DFT results

Task: estimate the PBE+D3 result for Cd2SSe (P4/mmm, no. 123) (remark: doubtful).
Answer: density of states within about 0.2 eV of the Fermi energy 0.099 states/eV per atom

Q: What does SevenNet-l3i5 (machine-learned potential) give for CdCuV2O7 (C2, no. 5)?
A: The average volume per atom is 13.4 Å3/atom.

Q: What does SevenNet-l3i5 (machine-learned potential) give for CdCoO2 (P-4m2, no. 115) (remark: not the ground state)?
A: The average volume per atom is 14.5 Å3/atom.

Q: What does DFT-LDA give for In2NAs (R3m, no. 160)?
A: The average volume per atom is 20.9 Å3/atom.

Q: What does AM05 give for MnP-type NiSi (Pnma, no. 62)?
A: The calculated band gap E_g is 0.00 eV.
Measurements on it find a band gap of 0 eV (metallic, no gap).

Task: estimate the r2SCAN+SOC result for Ti6GaPb (P-6m2, no. 187) (at a pressure of 4 GPa) (remark: doubtful).
Answer: density of states within about 0.2 eV of the Fermi energy 0.713 states/eV per atom

Task: estimate the r²SCAN result for rock-salt SnSe (Fm-3m, no. 225) (-1% (001) biaxial strain).
Answer: E_strained − E_unstrained 2.726 meV/atom and mean in-plane stress (negative in compression) -1.595 GPa

Task: estimate the optB88-vdW result for L10 FePt (P4/mmm, no. 123) (+1.5% (001) biaxial strain).
Answer: lowest Γ-point phonon frequency excluding acoustic modes (imaginary reported as negative) 163.9 cm⁻¹

Task: estimate the SevenNet-0 (machine-learned potential) result for HfTiO4 (Pmmn, no. 59) (at a pressure of 8 GPa).
Answer: average volume per atom 10.2 Å3/atom

Q: What does GGA-PBEsol give for wurtzite GaP (P63mc, no. 186) (under uniaxial strain of +2.4% in the [11-20] direction)?
A: The unit cell dimension a is 3.833 Å, the lattice parameter c is 6.294 Å, the crystallographic density D_x is 4.113 g/cm³, the average nearest-neighbor distance is 2.352 Å, the minimum distance from P to its nearest neighbors is 2.352 Å and the maximum first-shell P–neighbour separation r_max is 2.370 Å.
When GaP (P63mc) is measured, a = 3.842, c = 6.335 Å (nanostructure, synchrotron X-ray diffraction). When unstrained GaP (cubic -43m, F-43m) is measured, the density is 4130 kg/m³, or 4.13 g/cm³.

Q: What does GGA-PBE give for an atomically thin sheet of W2VS4Se2?
A: The density of states within about 0.2 eV of the Fermi energy is 0.395 states/eV per atom, the DOS spin polarization near E_F is 0.96 % and the maximum site-projected spin moment is 0.388 μ_B.

Task: estimate the HSE06@PBE result for BaPbO2 (Pma2) (+2% uniaxial strain along [100]).
Answer: calculated band gap E_g 2.44 eV

Q: What does GGA-PBEsol give for Ce2GdO3 (P-3m1, no. 164) (remark: without LO-TO splitting)?
A: The highest phonon wavenumber at q = 0 (without LO–TO splitting) is 401 cm⁻¹.

Task: estimate the LDA (VWN) result for Mg2HgO3 (P-3m1, no. 164).
Answer: calculated lowest direct band-gap energy E_dir 1.060 eV

Task: estimate the GGA-PBEsol result for Be2TaVC2 (P-6m2, no. 187).
Answer: formation energy -0.24 eV per atom

Task: estimate the GFN1-xTB (tight binding) result for SiGe (C2/m, no. 12).
Answer: m_h* (harmonic average over directions) 0.161 m_0

Task: estimate the GGA-PBEsol result for BaSc2HfO6 (P4/mmm, no. 123).
Answer: crystallographic density D_x 6.581 g/cm³, average nearest-neighbor distance 2.128 Å, unit cell dimension a 3.948 Å, lattice parameter c 8.121 Å and average distance from the Sc site to its 6 nearest neighbors 2.017 Å

Task: estimate the PW91 result for LiReSbBi (I4/mmm, no. 139) (remark: doubtful).
Answer: net magnetic moment μ 0.09 μB/atom

Task: estimate the PBE+D4 result for MgZnSe2 (R3m, no. 160).
Answer: formation energy -0.92 eV per atom

Q: What does mBJ give for SrFe2HfO6 (R3, no. 146)?
A: The calculated band gap E_g is 2.45 eV.

Task: estimate the GFN1-xTB (tight binding) result for wurtzite AlP (P63mc) (at 0.5 GPa).
Answer: average volume per atom 21.4 Å3/atom

Task: estimate the GGA-PBE result for TiW4 (R-3m).
Answer: average volume per atom 16.0 Å3/atom

Task: estimate the GGA-PBE result for rhombohedral Al4C3 (+3% (0001) biaxial strain).
Answer: average volume per atom 12.3 Å3/atom
When unstrained Al4C3 (R-3m) is measured, the volume is 11.42 Å³/atom (diffraction).

Q: What does GGA-PBE give for Ti2CoNiGe2 (Pmn21, no. 31) (+1.2% (001) biaxial strain)?
A: The maximum first-shell Co–neighbour separation r_max is 2.417 Å and the strain along the (001) plane normal is -1.003 %.

Q: What does GGA-PBEsol give for Bi2Se (I41/amd, no. 141) (under uniaxial strain of +1.5% in the [001] direction)?
A: The unit cell dimension a is 8.125 Å, the lattice parameter c is 5.706 Å, the crystallographic density D_x is 8.762 g/cm³, the average nearest-neighbor distance is 2.950 Å, the minimum distance from Bi to its nearest neighbors is 2.950 Å and the maximum first-shell Bi–neighbour separation r_max is 3.207 Å.

Task: estimate the PET-OMat-S+D3(BJ) (machine-learned potential) result for Ga3PAs2 (Cc, no. 9) ((010) plane strained biaxially by +2.25%, remaining dimensions unchanged).
Answer: E_strained − E_unstrained 11.55 meV/atom and mean in-plane stress (negative in compression) 3.546 GPa

Q: What does GGA-PBE give for Sc2InN3 (P-3m1, no. 164)?
A: The calculated lowest direct band-gap energy E_dir is 2.112 eV.

Task: estimate the vdW-DF-cx result for TaReSi (Ima2, no. 46) (+1.5% (100) biaxial strain).
Answer: density of states within about 0.4 eV of the Fermi energy 0.491 states/eV per atom

Task: estimate the TPSS result for IrInP (F-43m, no. 216).
Answer: average volume per atom 18.8 Å3/atom

Q: What does GGA-PBE give for CoZnTe2 (R3m, no. 160) (under uniaxial strain of -1.5% in the [1-100] direction)?
A: The net magnetic moment μ is 0.48 μB/atom.

Task: estimate the SevenNet-l3i5 (machine-learned potential) result for GeSi3C3Sn (P3m1, no. 156).
Answer: average volume per atom 14.3 Å3/atom

Q: What does GLLB-SC give for PbGa2O4 (Cc, no. 9) (-1.5% (001) biaxial strain)?
A: The calculated band gap E_g is 5.66 eV.